{"compound": "rhombohedral Ga₄Cl₇", "space_group": "R3̄m", "system": "at a pressure of 6 GPa", "method": "HSE06@PBE", "calculated smallest direct gap [eV]": 3.956}
{"compound": "rhombohedral ScAlO₃", "space_group": "R3c", "method": "PBE0", "calculated smallest direct gap [eV]": 7.643}
{"compound": "Sr2HfSnO6", "space_group": "P4/mmm", "method": "rSCAN", "calculated smallest direct gap [eV]": 3.856}
{"compound": "brookite TiO2", "space_group": "Pbca", "method": "PBE+U", "calculated smallest direct gap [eV]": 2.761, "measured": "band gap = 3.0 eV (brookite)"}
{"compound": "dolomite-type SrB₂SnO₆", "space_group": "R3̄", "system": "biaxially strained by +2% in the (0001) plane", "method": "SCAN", "calculated smallest direct gap [eV]": 4.468}
{"compound": "Al5PAs4", "space_group": "I-4m2", "method": "HSE06 hybrid DFT", "calculated smallest direct gap [eV]": 2.284}
{"compound": "tetragonal TlGaTe₂", "space_group": "I4/mcm", "system": "uniaxially strained by -3% along [001]", "method": "DFT (PBE)", "calculated smallest direct gap [eV]": 0.487}
{"compound": "MgZnO2", "space_group": "P3m1", "method": "DFT-LDA", "calculated smallest direct gap [eV]": 1.820, "measured": "MgZnO2 (alloy, P63mc): band gap = 4.5 eV (film)"}